DFT results

## Co2Ge (dicobalt germanide), (100)-oriented film, about 7 Å thick, with Ir for the outermost Co
r2SCAN meta-GGA results
remark: doubtful
electron work function: 4.80 eV

## (010)-oriented intermetallic FeNi5 surface (Cmmm, No. 65), 5.2 Å film
r2SCAN meta-GGA results
remark: doubtful
density of states N(E) averaged over approximately EF ± 0.2 eV: 0.865 states/eV per atom
spin polarization near the Fermi level: -71.46 %

## Ag8In3 (C2/m), (110) surface, 3.7 Å film
PET-MAD-S 1.6 (machine-learned potential) results
specific surface energy: 0.87 J m⁻²

## Zr4I4Br3Cl (P1)
HSE06+D3(BJ) results
remark: doubtful
CBM effective mass: 0.64 m_e

## U2RhC2 (I4/mmm)
mBEEF results
calculated band-gap energy: 0.00 eV
experiment: band gap 0 eV (a metal, no gap)

## intermetallic YCoSn (Pnma, No. 62)
MACE-MPA-0 (machine-learned potential) results
E_f: -0.51 eV atom⁻¹

## AgInP2Se6 (P-31c, No. 163), 2D sheet, 4 layers
HSE06+D3 results
average nearest-neighbor distance ⟨dNN⟩: 2.310 Å
vertical height h between the lowest and highest atoms: 23.80 Å
mean interlayer distance: 6.755 Å

## Ba2Hf3O8 (barium hafnium oxide) (C2/m, No. 12), sulfur at the oxygen position (site 1 of 3), 1 in 16
DFT (PBEsol) results
energy of substitution: 2.87 eV

## CaMg2S3 (calcium magnesium sulfide) (Immm, No. 71), neutral magnesium-site vacancy, 30-atom cell
r2SCAN meta-GGA results
average outward relaxation of the first-neighbor shell around the defect: 0.128 Å
greatest distance moved by any host atom: 0.176 Å

## HfZr3VN5 (hafnium zirconium vanadium nitride) (I4mm, No. 107), (110) face, 6.7 Å film
DFT (PBEsol) results
remark: not the ground state
electron work function: 2.49 eV

## intermetallic Ti2TaRuAl4 (Pmm2, No. 25), vanadium at the tantalum position, 1 in 4
DFT (PBEsol) results
density of states N(E) averaged over approximately EF ± 0.4 eV: 0.695 states/eV per atom

## Ba3P2S8 (P-3m1)
SG4 results
remark: doubtful: it includes the strain energy of another functional's geometry
E_f: -1.26 eV atom⁻¹

## Ni4ZnO5 (nickel zinc oxide) (Immm, No. 71), (001) face, 21.9 Å film
r2SCAN meta-GGA results
remark: not the ground state
specific surface energy: 1.98 J m⁻²

## intermetallic Mg3PtAu2 (P4/mmm, No. 123)
HSE06 hybrid DFT results
remark: doubtful: it includes the strain energy of another functional's geometry
E_f: -0.71 eV atom⁻¹

## Hf3Zr3CN5 (Pmm2), As substituting for N (site 3 of 5), 1 in 10
SevenNet-l3i5 (machine-learned potential) results
energy of substitution: 3.65 eV

## In2Al3As5 (Cm), (010) surface, 6.2 Å film
DFT (PBEsol) results
calculated band-gap energy: 0.30 eV